Computed values

WTi2VC4 [Pmm2] (on the lattice of WMo2VC4) was studied in r2SCAN, where its mean distance to the nearest neighbour equals 2.131 Å and its mean distance from the Ti site to its 6 nearest neighbours equals 2.205 Å.
Within HISS, tetragonal CuFSeSr [P4/nmm] (uniaxially strained by -1% along [110]) is found to have a lowest optical phonon at the zone centre (negative if imaginary) of 66.39 cm⁻¹.
Within PET-OMAD-S (machine-learned potential), tetragonal ordered PbS0.5Te0.5 [I-42d] is found to have a lowest optical phonon at the zone centre (negative if imaginary) of -32.27 cm⁻¹.
tetragonal copper yttrium gallium selenide (Cu2YGaSe4) [I-42m] was studied in PBEsol, where its hole mass (harmonic mean over directions) equals 0.615 m_e, its elastic constant C11 equals 76.81 GPa, its elastic constant C12 equals 76.71 GPa, its elastic constant C13 equals 56.71 GPa and its elastic constant C33 equals 64.37 GPa.
Within BLYP, wurtzite-derived Mg2N3P (uniaxially strained by +0.5% along [001]) is found to have a volume of 11.3 Å³ per atom. Experimentally, unstrained Mg2N3P (Cmc21) has a volume of 10.87 Å³/atom (diffraction).
trigonal Cd6S4SeTe [P3m1] was studied in PET-OMat-S (machine-learned potential), where its elastic constant C44 equals 13.63 GPa, its Poisson's ratio (Hill average) equals 0.349, its longitudinal speed of sound in a polycrystal equals 3.732 km/s, its transverse speed of sound in a polycrystal equals 1.797 km/s and its elastic Debye temperature equals 197.3 K.
Within PBEsol, monoclinic C2CaN2Se2 [C2/c] (uniaxially strained by +3.6% along [010]) is found to have a calculated smallest direct gap of 2.903 eV.
cubic intermetallic MgTiIrTl [F-43m] was studied in SCAN+rVV10, where its calculated smallest direct gap equals 1.161 eV.
monoclinic Hf2S2Se4Ti [C2/m] was studied in r²SCAN+D3(BJ) (remark: doubtful: differences from other cells or methods may come from unequal k-meshes, smearings or other settings; without LO-TO splitting), where its highest zone-center phonon frequency equals 323 cm⁻¹.
GaAsSiTe [P3m1] was studied in r²SCAN+rVV10, where its hole mass (harmonic mean over directions) equals 0.206 m_e.
Within HSE06, orthorhombic AlBGa2P4 [Amm2] (-4.5% uniaxial deformation along [010], cell otherwise fixed) is found to have a calculated band gap of 1.36 eV.
Within HSE06, TaVGe2Si2 [C2/m] is found to have a formation energy of -0.26 eV per atom.